TlAgTe (Pnma) | r2SCAN+rVV10 | volume per atom 27.7 Å³ per atom [measured: volume 27.44 Å³/atom (diffraction)]
LaNi4Al (P-6m2) | DFT-r2SCAN | volume per atom 14.7 Å³ per atom
half-Heusler lithium zinc arsenide (F-43m, #216) | DFT-r2SCAN | volume per atom 17.2 Å³ per atom
LiSr2Mg3 (P6_3/mmc, #194) | DFT-PBE | volume per atom 31.4 Å³ per atom
Cs2SrHfO4 (Pc, #7) | DFT-r2SCAN | volume per atom 24.5 Å³ per atom
LaTh2 (R-3m, #166) | DFT-r2SCAN | volume per atom 33.6 Å³ per atom
germanium monohydride (P6_3mc, #186) | DFT-HSE06 | volume per atom 20.7 Å³ per atom
HfGeS (P4/nmm) | DFT-r2SCAN | volume per atom 17.4 Å³ per atom [measured: volume 17.25 Å³/atom (diffraction)]
RbTl2Cr3O12 (C2/m) | DFT-r2SCAN | volume per atom 17.1 Å³ per atom
Hg3PbBi (I4mm, #107) | r2SCAN+rVV10 | volume per atom 26.3 Å³ per atom
MgTa3C4 (Pm-3m, #221) | DFT-r2SCAN | volume per atom 11.0 Å³ per atom
RbNa(BF4)2 (P-3) | DFT-r2SCAN | volume per atom 14.9 Å³ per atom
LaAsS (Pnma, #62) | DFT-r2SCAN | volume per atom 24.3 Å³ per atom
vanadium pentoxide (Cmcm, #63) | r2SCAN+rVV10 | volume per atom 11.0 Å³ per atom [measured: V2O5 (Pmmn): volume 12.80 Å³/atom (292 K, diffraction)]
Ba2Cd2BiSb3 (P-4m2, #115) | r2SCAN+rVV10 | volume per atom 32.3 Å³ per atom
2H-gallium(II) sulfide | vdW-DF-cx | volume per atom 21.6 Å³ per atom [measured: volume 21.57 Å³/atom (diffraction)]
copper(II) selenide (P4/nmm, #129) | r2SCAN+rVV10 | volume per atom 18.9 Å³ per atom [measured: CuSe (P63/mmc): volume 19.31 Å³/atom (diffraction)]
PtTe (R-3m) | optB86b-vdW | volume per atom 23.2 Å³ per atom [measured: volume 22.65 Å³/atom (diffraction)]
Na2Li4Br3Cl3 (P4mm, #99) | DFT-r2SCAN | volume per atom 20.8 Å³ per atom
MS2-lithium monoboride | r2SCAN+rVV10 | volume per atom 11.1 Å³ per atom
Na3BeF5 (P4/ncc) | DFT-r2SCAN | volume per atom 11.9 Å³ per atom
Na2Nb4O11 (Cmm2, #35) | DFT-r2SCAN | volume per atom 13.1 Å³ per atom [measured: Na2Nb4O11 (C2/c): volume 12.01 Å³/atom (diffraction)]
NaAgNb2O6 (Pmc2_1, #26) | DFT-r2SCAN | volume per atom 12.1 Å³ per atom
h-ZrRuP (P-62m) | r2SCAN+rVV10 | volume per atom 15.1 Å³ per atom
MgNiGa2 (Cmcm, #63) | DFT-r2SCAN | volume per atom 15.2 Å³ per atom
Ca3CrN3 (P6_3/m, #176) | r2SCAN+rVV10 | volume per atom 16.1 Å³ per atom [measured: Ca3CrN3 (Cmcm): volume 15.72 Å³/atom (diffraction)]
Ag2InRhF8 (P-1, #2) | r2SCAN+rVV10 | volume per atom 14.1 Å³ per atom
PbICl3 (C2/m, #12) | r2SCAN+rVV10 | volume per atom 31.5 Å³ per atom
NaLi2PdPt2 (P4/mmm, #123) | DFT-r2SCAN | volume per atom 14.7 Å³ per atom
BiMgO(BO3) (Pnma, #62) | r2SCAN+rVV10 | volume per atom 12.2 Å³ per atom
Li2Ti2CO2 (R-3m, #166) | DFT-r2SCAN | volume per atom 9.0 Å³ per atom
alpha-quartz BeF2 (P3121) | r2SCAN+rVV10 | volume per atom 10.4 Å³ per atom [measured: volume 11.21 Å³/atom (100 K, diffraction)]